Ca2LaP2 (R-3m) by r²SCAN+D3(BJ) (remark: without LO-TO splitting) → highest optical phonon frequency at Γ 295 cm^-1
NaHgSbO$_{4}$ (I$\bar{4}$) by GAM (remark: doubtful: it includes the strain energy of another functional's geometry) → formation energy per atom -0.97 eV/atom
sodium lithium tantalum sulfide (Na$_{2}$LiTaS$_{4}$) (P$\bar{4}$2m), uniaxially strained by -1% along [100] by GGA-PBEsol → total energy per atom referenced to zero strain 0.281 meV atom⁻¹, σ (uniaxial, tension positive) -0.255 GPa
GaAl4N5 (Imm2) by PET-OMAD-S (machine-learned potential) → volume per atom 10.7 Å³/atom
wurtzite GaN (P63mc), +2.25% shear strain between [1-100] and [11-20] by r²SCAN-L → total energy per atom referenced to zero strain 1.313 meV atom⁻¹, shear stress σ$_{s}$ 2.457 GPa
ZrMo2O8 (C2/c), -2.25% uniaxial strain along [001] by r2SCAN meta-GGA → volume per atom 12.9 Å³/atom; vs experimental value: unstrained ZrMo2O8 (C2/c): volume = 13.00 Å³/atom (diffraction)
calcium magnesium phosphide (CaMg$_{5}$P$_{4}$) (P$\bar{3}$m1) by DFT-LDA → calculated direct band gap 2.012 eV
Sr3Ti2GeO9 (P-3m1), on the lattice of Sr3Ti2SnO9 by HSE06 hybrid DFT → average nearest-neighbor distance ⟨d$_{NN}$⟩ 2.124 Å, mean distance d$_{avg}$ of the 6 nearest atoms from the Ge site 1.942 Å
titanium tin tantalum selenide (TiSnTaSe$_{6}$) (P3m1) by HSE06+D3(BJ) → lowest optical-branch frequency at the BZ center (negative for an imaginary mode) 25.85 cm^-1
Ta-Mo compound TaMo$_{3}$ (Immm) by r2SCAN meta-GGA → unit cell dimension a 4.499 Å, unit-cell parameter b 4.504 Å, lattice parameter c 6.363 Å, mass density 12.08 g cm⁻³, average nearest-neighbor distance ⟨d$_{NN}$⟩ 2.755 Å, mean Ta–neighbor distance (8 nearest neighbors) 2.756 Å
BaCaZn2Ag2 (P-3m1) by WC (remark: doubtful: it includes the strain energy of another functional's geometry) → formation energy per atom -0.26 eV/atom
indium gallium aluminum phosphide (In$_{3}$GaAl$_{2}$P$_{6}$) (P3m1) by r2SCAN meta-GGA → mass density 3.930 g cm⁻³, average nearest-neighbor distance ⟨d$_{NN}$⟩ 2.425 Å, unit cell dimension a 4.008 Å, lattice parameter c 19.86 Å, mean distance d$_{avg}$ of the 4 nearest atoms from the P site 2.466 Å
Rb$_{3}$K$_{3}$OTe$_{2}$ (Fmm2) by GGA-PBEsol (remark: without LO-TO splitting) → highest optical phonon frequency at Γ 319 cm^-1
Y-Cu-In-Al compound YCuInAl$_{4}$ (P4/mmm) by AM05 (remark: doubtful: it includes the strain energy of another functional's geometry) → formation energy per atom -0.23 eV/atom
Ba-Sr compound Ba$_{3}$Sr (P$\bar{6}$m2) by vdW-DF3-opt1 → calculated band gap E$_{g}$ 0.00 eV
Hf-W-In compound Hf$_{2}$WIn (P4/mmm) by r2SCAN meta-GGA → basal-plane ρλ 15.32 10⁻¹⁶ Ω m², bulk resistivity × MFP, c direction 19.34 10⁻¹⁶ Ω m²
NSe (C2/c), pressurized to 1 GPa by HSE12s → calculated band gap E$_{g}$ 2.65 eV
V-W compound VW (Cmmm) by LDA (VWN) → density of states N(E) averaged over approximately E$_{F}$ ± 0.2 eV 0.914 states/eV per atom, Fermi-surface average of v$_{F}$ 5.049 10⁵ m/s, free-carrier plasma energy averaged over all directions 7.263 eV, ⟨ρλ⟩ (orientational average) 5.974 10⁻¹⁶ Ω m²
PbSi$_{3}$CGe$_{3}$ (Pmm2) by r2SCAN meta-GGA → unit cell dimension a 3.889 Å, unit-cell parameter b 7.623 Å, lattice parameter c 5.486 Å, mass density 5.323 g cm⁻³, average nearest-neighbor distance ⟨d$_{NN}$⟩ 2.185 Å, minimum distance from C to its nearest neighbors 1.899 Å
TaNb3Ru6 (Amm2) by r2SCAN meta-GGA → mean Nb–neighbor distance (8 nearest neighbors) 2.685 Å
Ba-Ni-Li compound Ba$_{2}$NiLi (R3m) by DFT-LDA → density of states N(E) averaged over approximately E$_{F}$ ± 0.2 eV 1.009 states/eV per atom, Fermi-surface average of v$_{F}$ 2.412 10⁵ m/s
Pb$_{4}$Mg$_{2}$S$_{3}$Se$_{3}$ (C2/m) by MACE-MPA-0 (machine-learned potential) → lowest optical-branch frequency at the BZ center (negative for an imaginary mode) -88.23 cm^-1
W-Ni-Al compound WNi$_{2}$Al (P6$_{3}$/mmc) by GGA-PBEsol → room-temperature resistivity 83.6 micro-ohm cm
K2TaNbO6 (R3m) by HSE06 hybrid DFT → calculated direct band gap 3.181 eV
iron cobalt germanide (Fe$_{2}$CoGe) (P4/mmm), (100) plane strained biaxially by -0.5% by GGA-PBEsol → net magnetization 1.27 μB/atom; vs experimental value: unstrained Fe2CoGe (F-43m): saturation moment per atom = 1.25 μB (polycrystal, 5 K, SQUID magnetometry at 5 T)
In$_{2}$Ga$_{2}$NP$_{2}$As (Pmm2) by HSE06 hybrid DFT → calculated band gap E$_{g}$ 0.00 eV
Na$_{3}$ClBr$_{2}$ (P$\bar{3}$m1) by r2SCAN meta-GGA → electron effective mass m* 0.35 m_0
chalcopyrite CdSiAs2 (I-42d), +4.5% shear strain between [110] and [001] by B3LYP+SOC → calculated direct band gap 1.142 eV, total energy per atom referenced to zero strain 7.477 meV atom⁻¹, shear stress σ$_{s}$ 2.132 GPa; vs experimental value: unstrained CdSiAs2 (chalcopyrite, I-42d): band gap = 1.55 eV
palladium silicide (Pd$_{2}$Si$_{3}$) (P6$_{3}$/mmc), uniaxially strained by +2.4% along [0001] by MVS → density of states N(E) averaged over approximately E$_{F}$ ± 0.2 eV 0.248 states/eV per atom
dolomite-type SrMgC$_{2}$O$_{6}$, (0001) plane strained biaxially by -1% by GGA-PBEsol → calculated direct band gap 5.244 eV
Pt-Au compound PtAu$_{3}$ (P4/mmm) by WC → density of states N(E) averaged over approximately E$_{F}$ ± 0.2 eV 0.424 states/eV per atom, Fermi-surface average of v$_{F}$ 7.446 10⁵ m/s
Cs$_{2}$KMoBr$_{4}$F$_{2}$ (I4/mmm) by HSE06 hybrid DFT → volume per atom 32.1 Å³/atom